First-principles data

## LuCoSi2 [Immm]
DFT (PBE) results
net magnetic moment: 0.00 μB/atom

## WMoS3Se [P3m1], +1% biaxial strain in the (0001) plane
PBE+D3(BJ) results
strain normal to the (0001) plane: -0.336 %

## B2 CoGa [Pm-3m]
DFT (r2SCAN) results
density of states within about 0.2 eV of the Fermi level: 0.529 states/eV per atom
mean Fermi velocity: 2.797 10⁵ m/s

## rhodochrosite (manganese carbonate) [R-3c], uniaxial strain ∥ [11-20]: +1%
DFT (r2SCAN) results
net magnetic moment: 0.00 μB/atom

## ZnCd3Te4 [P-43m], uniaxial strain ∥ [110]: -3.6%
bond-order (force field) results
lowest optical phonon at the zone centre (negative if imaginary): 68.76 cm⁻¹

## Si5Ge3 [P-43m]
DFT (PBEsol) results
formation energy: 0.02 eV/atom

## Janus SnSSe
r²SCAN+D3(BJ)-ATM results
formation energy: -0.50 eV/atom

## TiZr2S6, atomically thin sheet, uniaxial strain εyy = +2.4%, y in-plane and ⊥ shortest lattice vector
DFT (PBEsol) results
ionization energy: 6.17 eV

## SnSi2GeO8 [C2], uniaxial strain ∥ [010]: +3.6%
DFT (PBEsol) results
volume: 15.7 Å³/atom

## SrHfP2 [R-3m], 0.5 GPa
WC results
density of states within about 0.2 eV of the Fermi level: 0.154 states/eV per atom
mean Fermi velocity: 5.970 10⁵ m/s

## Ge2STe [Cm], +2.4% strain along the [100] axis, no transverse cell relaxation
DFT (PBEsol) results
remark: doubtful
hole mass (harmonic mean over directions): 0.099 m_e

## Ba2ZrSnO6 [P4/mmm]
DFT (PBE) results
remark: without LO-TO splitting
highest zone-center phonon frequency: 662 cm-1

## MoWO5 [Amm2]
DFT (PBEsol) results
density: 6.522 g/cm³
mean distance to the nearest neighbour: 1.897 Å
lattice constant a: 3.783 Å
lattice constant b: 3.738 Å
lattice constant c: 12.95 Å
mean distance from the Mo site to its 6 nearest neighbours: 1.965 Å

## InGaAl2O6 [R3], -3.6% biaxial strain in the (10-10) plane, other dimensions held
MACE-MPA-0 (machine-learned potential) results
energy relative to the unstrained cell: 40.49 meV/atom
mean in-plane stress, positive in tension: -19.50 GPa

## PbGeC2 [P3m1]
PET-MAD-S 1.6 (machine-learned potential) results
lowest optical phonon at the zone centre (negative if imaginary): 57.01 cm⁻¹

## GaAl2 [P-3m1]
WC results
density of states within about 0.2 eV of the Fermi level: 0.384 states/eV per atom
mean Fermi velocity: 13.62 10⁵ m/s

## TaAl12 [Im-3]
MACE-MPA-0 (machine-learned potential) results
shear modulus (Hill average): 38.81 GPa
Young's modulus (Hill average): 101.6 GPa
elastic constant C11: 138.1 GPa
elastic constant C12: 64.11 GPa
elastic constant C44: 40.09 GPa

## W3MoO8 [P-6m2]
PBE0@PBE results
theoretical band gap: 1.71 eV

## Ti2Ga3 [P4/m]
DFT (PBEsol) results
density: 6.670 g/cm³
mean distance to the nearest neighbour: 2.626 Å
lattice constant a: 6.206 Å
lattice constant c: 3.942 Å
mean distance from the Ti site to its 12 nearest neighbours: 2.787 Å
lab value: a = 6.284, c = 4.01 Å (diffraction)

## Ag5F3I2 [Immm], at 4.5 GPa
mBJ results
theoretical band gap: 1.62 eV

## In4Se3S [P3m1]
PBE+D3(BJ) results
theoretical smallest direct gap: 0.398 eV

## calcite-type FeBO3 [R-3c], -0.8% uniaxial strain along [0001]
MACE-MPA-0 (machine-learned potential) results
remark: not the ground state
volume: 9.3 Å³/atom
lab value: unstrained FeBO3 (R-3c): volume 8.95 Å³/atom (diffraction)

## GeSi2N4 [Pm], (100)-plane biaxial strain: -2.4%
GFN1-xTB (tight binding) results
volume: 11.5 Å³/atom

## Fe2Co3 [I4/mmm]
DFT (PBEsol) results
theoretical band gap: 0.00 eV